Simulation summary

* AgGa₃As₂Se₂ (P-4m2): r²SCAN (remark: doubtful) κL,c(300 K) 1.100 W/mK
* Hg₃Zn₂Se₅ (R3m): GGA-PBEsol (remark: doubtful) κL,c(300 K) 0.433 W/mK
* AlB2N2P (I-4m2), -3% uniaxial strain along [110]: r²SCAN (remark: doubtful) κL,c(300 K) 48.13 W/mK
* Al₅P₄As (R3m): r²SCAN (remark: doubtful) κL,c(300 K) 32.37 W/mK
* akimotoite (magnesium metasilicate): rev-vdW-DF2 (remark: doubtful: two programs disagree under rev-vdW-DF2) κL,c(300 K) 19.62 W/mK [lab value: MgSiO3 (enstatite, Pbca): thermal conductivity 4.47 W/(m K) (293 K)]
* ScNaTe2 (P-3m1): GGA-PBEsol (remark: doubtful: two programs disagree under PBEsol) κL,c(300 K) 1.555 W/mK
* 2H-tin(IV) sulfide (P-3m1), shear strain of +1.5% between the [1-100] and [0001] directions: rev-vdW-DF2 (remark: doubtful: the differences between the cells may be largely numerical noise or rounding) κL,c(300 K) 2.097 W/mK [lab value: SnS2 (P-3m1): thermal conductivity 3.45 W/(m K) (nanostructure, 16 nm, in the basal plane, 295 K, microfabricated thermoelectric measurement platform)]
* KRhO₂ (R-3m): r²SCAN (remark: doubtful: two programs disagree under PBEsol) κL,c(300 K) 11.73 W/mK